Calculated properties

InB3O6 [Ibam, No. 72] was studied in HSE06, where its computed smallest valence-to-conduction band separation at the same k-point equals 4.65 eV, its bandgap calculated with spin–orbit coupling (SOC) equals 4.23 eV, its volumetric mass density equals 4.37 g/cm³ and its energy relative to the most stable decomposition products equals 100 meV per atom.

MgIrF6 [R-3] was studied in r²SCAN, where its volumetric mass density equals 5.51 g/cm³, its energy relative to the most stable decomposition products equals -58 meV per atom and its E_coh equals 4.25 eV per atom.

Within r²SCAN, ScTaOs2 [Fm-3m, No. 225] is found to have a ΔEf of -0.61 eV per atom.

Within PBEsol, BeIn16Ge7Te32 [I-4, No. 82] is found to have a magnetization M of 0.00 Bohr magnetons per atom.

Within r2SCAN+rVV10, Nb5Pd2 [I4/mmm, No. 139] is found to have a volumetric mass density of 9.46 g/cm³, an energy relative to the most stable decomposition products of 21 meV per atom, an E_coh of 6.30 eV per atom and a DOS at the Fermi level of 0.87 per eV per atom.

The (112) surface of MgPtAl2 [Cmcm] was studied in r²SCAN, where its surface energy γ equals 1.29 J m⁻².

Rb3SnO3(NH2) [P-1, No. 2] was studied in r²SCAN, where its volume equals 18.0 Å³ per atom.

Within r2SCAN+rVV10, Cd7ZnSn8As12P4 [P1, No. 1] (spin-paired calculation) is found to have a volumetric mass density of 5.46 g/cm³ and an E_coh of 2.98 eV per atom.

Ti2Sn3O10 [P-42_1m, No. 113] was studied in HSE06, where its computed smallest valence-to-conduction band separation at the same k-point equals 3.46 eV, its bandgap calculated with spin–orbit coupling (SOC) equals 3.46 eV, its volumetric mass density equals 5.98 g/cm³ and its energy relative to the most stable decomposition products equals 31 meV per atom.

Within r2SCAN+rVV10, V3Si2O8 [Cmce, No. 64] is found to have a bulk modulus K of 191 GPa.

beryllium diphosphide (BeP2) [I4_1/amd, No. 141] was studied in the study of doping limits (r2SCAN, against HSE06's band edges), where its E_pin(p-type) − E_VBM equals -0.82 eV and its upper limit of the Fermi level under n-type doping, measured down from the CBM equals -1.814 eV.

Within r²SCAN, SmFeCo [Imma, No. 74] is found to have a shear modulus of 37 GPa and an elastic modulus of 100 GPa.

Within r2SCAN+U, RaNiO3 [P6_3/mmc, No. 194] is found to have a volumetric mass density of 7.90 g/cm³ and an energy relative to the most stable decomposition products of -83 meV per atom.

Within r2SCAN+U, CrTiF6 [I4/mmm] is found to have a computed band gap of 0.48 eV.

Within PBEsol, Ti2V2C3 [C2/m, No. 12] is found to have a bulk modulus K of 218 GPa.

Within r2SCAN+rVV10, nickel tantalate (NiTa2O6) [P4_2/mnm, No. 136] is found to have a maximum local magnetic moment of 1.65 Bohr magnetons, a μ0M of 0.00 T and a FM stabilisation energy against the most favourable competing order of -7 meV per magnetic atom. Experiment gives it an ordered moment of 1.93 μB (for Ni, at 2 K, by neutron diffraction, on a powder).

Within DD-r2SCANH with spin-orbit coupling, orthorhombic barium germanate is found to have a computed band gap of 7.23 eV.

Within r²SCAN, PrMgSi2 [I4_1/amd, No. 141] (remark: 4f moments left out) is found to have a magnetization M of 0.00 Bohr magnetons per atom.

La2ZrO5 [C2/c] was studied in HSE06, where its computed smallest valence-to-conduction band separation at the same k-point equals 4.88 eV and its volumetric mass density equals 6.12 g/cm³.

CsZr2Sb3O12 [R-3c, No. 167] (temperature: 300) was studied in PET-OMAD, anharmonic (SCPH), on a structure that the potential relaxed and DFT didn't, where its static ω_min in the supercell (SCPH, ML potential, T = 300 K) equals -34 cm^-1, its static ω of the softest cell-doubling phonon (T = 300 K, SCPH, ML potential) equals -34 cm^-1, its static frequency of the lowest-lying zone-centre optic mode, provided it is polar, at room temperature by SCPH with a machine-learning interatomic potential equals -26 cm^-1, its anharmonicity measure σ including zero-point motion at room temperature from SCPH with a machine-learned potential equals 0.30, its onset temperature of phonon stability (SCPH, ML potential) equals 1080 K and its MLIP-based SCPH anharmonicity σ at room temperature excluding zero-point fluctuations equals 0.33.

Within r2SCAN+rVV10, the (010) surface of Ga2AlN3 [Imm2] is found to have a surface energy γ of 2.26 J m⁻².

Within RPBE, the Nb4GaC2(130) surface [Cmcm, No. 63] is found to have an energy of oxygen adsorption with the revised Perdew–Burke–Ernzerhof (RPBE) functional of -2.066 eV.

Within r²SCAN, BaNdCuTe3 [Cmcm, No. 63] (remark: 4f moments left out) is found to have a magnetization M of 0.00 Bohr magnetons per atom.

V_O⁰ in Li5Cu2Ni3O10 [P-1, No. 2] (O-rich) was studied in r²SCAN, where its formation energy equals 1.58 eV.

Bi2InO4F [I-4m2, No. 119] was studied in r²SCAN, where its computed band gap equals 2.10 eV.

SrSn3Se4 [R-3m, No. 166] was studied in r2SCAN+rVV10, where its volumetric mass density equals 5.61 g/cm³, its energy relative to the most stable decomposition products equals 63 meV per atom and its E_coh equals 3.76 eV per atom.

The (111) surface of Pd2AgAl [Fm-3m] was studied in r²SCAN, where its surface energy γ equals 1.42 J m⁻².

Mg2Pd3Au [Cmmm] was studied in r²SCAN, where its volume equals 15.8 Å³ per atom.

ZrTaOs [Imma] was studied in r²SCAN, where its volumetric mass density equals 13.90 g/cm³, its energy relative to the most stable decomposition products equals 12 meV per atom, its E_coh equals 7.71 eV per atom and its DOS at the Fermi level equals 0.73 per eV per atom.

Sc3CdC2 [P6_3/mmc, No. 194] was studied in r²SCAN, where its bulk modulus K equals 74 GPa.

ordered In0.5Al0.5Sb [P-4m2, No. 115] was studied in HSE06, where its computed smallest valence-to-conduction band separation at the same k-point equals 1.20 eV, its bandgap calculated with spin–orbit coupling (SOC) equals 0.96 eV, its volumetric mass density equals 4.99 g/cm³ and its energy relative to the most stable decomposition products equals 10 meV per atom.

Ti6BN3 [P21/m] was studied in r²SCAN, where its elongation ratio of the Wulff shape equals 1.02, its equilibrium crystal shape (ECS) flatness equals 1.113, its proportion of the equilibrium particle surface occupied by the dominant facet type equals 20 %, its area-weighted mean surface energy from the Wulff construction equals 2.28 J m⁻², its nanoparticle formation energy (size 5 nm) equals -1.153 eV per atom and its sphericity of the equilibrium crystal shape equals 0.93.